First-principles data

yttrium oxytelluride in I4/mmm, #139, biaxial ε_∥ = +1%, (110) plane by HSE06 -> calculated minimum direct band gap 2.975 eV, direction-averaged hole mass m_h (harmonic mean) 0.415 m₀
B4P2AsSb in P3m1 by HSE06 -> calculated minimum direct band gap 1.802 eV
C10H8I2N2Pt in C2/c, #15, at 2 gigapascals by HSE03 -> calculated minimum direct band gap 2.175 eV
Cd2LuSbO6 in C2/m, #12, lattice fixed to that of Ca2LuSbO6 by HSE06 -> calculated minimum direct band gap 2.993 eV, median of the energy distribution of optical transitions 9.786 eV
La2PbI2 in R-3m, #166, biaxial ε_∥ = -1%, (001) plane by GW (G0W0@r2SCAN) -> calculated minimum direct band gap 0.790 eV, median of the energy distribution of optical transitions 2.133 eV
magnesium metagermanate in P21/m, #11 by LDA -> calculated minimum direct band gap 3.366 eV [lab value: MgGeO3 (Pbca): optical gap 5.68 eV (polycrystal, 295 K, diffuse reflectance)]
C3H5F5NNb in Pna21, #33 by HISS -> calculated minimum direct band gap 6.941 eV
lead disulfide in P63mc, #186 by r2SCAN+rVV10 -> calculated minimum direct band gap 0.544 eV
NaLiNb2S4 in P-3m1, #164 by HSE06 -> calculated minimum direct band gap 1.928 eV, direction-averaged hole mass m_h (harmonic mean) 0.554 m₀, modulus of rigidity (Hill average) 58.95 GPa, isotropic Young's modulus in the Voigt–Reuss–Hill (VRH) scheme 144.3 GPa, stiffness matrix element C11 196.6 GPa, stiffness matrix element C12 54.43 GPa
BaSb in P-6m2, #187 by HSE06 -> calculated minimum direct band gap 1.424 eV
Pb3Zn3S2Se4 in P3m1, #156 by SCAN0 -> calculated minimum direct band gap 2.093 eV
GaAlBP3 in Imm2, #44 by HSE06 -> calculated minimum direct band gap 1.611 eV
Ca2Hg6S5Se3 in P3m1, #156 by HSE06 -> calculated minimum direct band gap 0.434 eV
Cs2InF5 in P4/mmm, #123, biaxial ε_∥ = +1.5%, (001) plane by RS-DDH -> calculated minimum direct band gap 9.859 eV
KAuSe in Cmcm, #63 by BEEF-vdW -> calculated minimum direct band gap 2.000 eV
dolomite CaMgC2O6 in R-3 by GW (G0W0@PBEsol) -> calculated minimum direct band gap 8.988 eV